DFT results

Compound & Space group & System & expt. & Functional & Remark & Highest Γ-point phonon frequency [cm^-1] \\
\hline
BiSbO4 & I41/a & - & BiSbO4 (C2/c): highest zone-centre phonon 783 cm⁻¹ (powder, Raman) & PET-MAD-S 1.6 (machine-learned potential) & without LO-TO splitting & 701 \\
Ru$_{2}$IrAg & Pmmm & - & - & DFT (PBEsol) & without LO-TO splitting & 216 \\
Ba$_{2}$TaO$_{4}$ & I4/mmm & at 2 GPa & - & DFT (PBEsol) & without LO-TO splitting & 576 \\
strontium thioaluminate & I422 & -0.8% biaxial strain in the (110) plane & - & PET-OMat-S (machine-learned potential) & without LO-TO splitting & 504 \\
Sn$_{2}$S$_{2}$SeTe & P3m1 & on the lattice of Zr2S2SeTe & - & rVV10 & without LO-TO splitting & 298 \\
aluminium phosphate & P2$_{1}$ & - & - & HSE06 hybrid DFT & without LO-TO splitting & 1282 \\
Zr$_{4}$BN$_{3}$ & Pm$\bar{3}$m & - & - & r2SCAN meta-GGA & without LO-TO splitting & 572 \\
ScCo$_{2}$Zr & Fm$\bar{3}$m & - & - & DFT (PBEsol) & without LO-TO splitting & 257 \\
TaMnIrAl & F$\bar{4}$3m & -0.75% uniaxial strain along [111] & - & optPBE-vdW & without LO-TO splitting & 308 \\
ordered Sc$_{0.25}$Al$_{0.75}$N & Amm2 & - & - & DFT (PBEsol) & without LO-TO splitting & 719 \\
Li$_{2}$CdGeSe$_{2}$Te$_{2}$ & Fmm2 & +1% biaxial strain in the (010) plane & - & HSE06 hybrid DFT & without LO-TO splitting & 343 \\
HfGa$_{2}$Al & I4/mmm & - & - & DFT (PBEsol) & without LO-TO splitting & 336 \\
Mo3RhAl4 & Cmmm & - & - & PET-OMat-S (machine-learned potential) & without LO-TO splitting & 369 \\
Lu2ZrN3 & P-3m1 & - & - & HSE06 hybrid DFT & without LO-TO splitting & 553 \\
Y$_{2}$ScInN$_{4}$ & P4/mmm & -0.5% biaxial strain in the (001) plane & - & PET-MAD-S 1.6 (machine-learned potential) & without LO-TO splitting & 486 \\
L12 AuPd3 & Pm-3m & - & - & EAM (force field) & without LO-TO splitting & 190 \\
CdCl2-type magnesium dichloride & - & +3.6% shear strain between [1-100] and [11-20] & - & PBEsol+D3 & without LO-TO splitting & 362 \\
Fe$_{4}$HfSi$_{3}$ & P4/mmm & -2% biaxial strain in the (001) plane & - & r2SCAN meta-GGA & without LO-TO splitting & 454 \\
CsBeAs & P63/mmc & - & - & r2SCAN meta-GGA & without LO-TO splitting & 513 \\
CaPdO3 & P6322 & - & - & r2SCAN+D3(BJ) & without LO-TO splitting & 622 \\
Pb$_{6}$S$_{5}$Se & C2/m & - & - & DFT (PBEsol) & without LO-TO splitting & 220 \\
IrGaGe & F$\bar{4}$3m & - & - & HSE06 hybrid DFT & without LO-TO splitting & 179 \\
InGa$_{2}$AlN$_{2}$As$_{2}$ & Cm & - & - & r2SCAN meta-GGA & without LO-TO splitting & 664 \\
NaNCO & R3m & at 5 GPa & - & DFT (PBEsol) & without LO-TO splitting & 2323 \\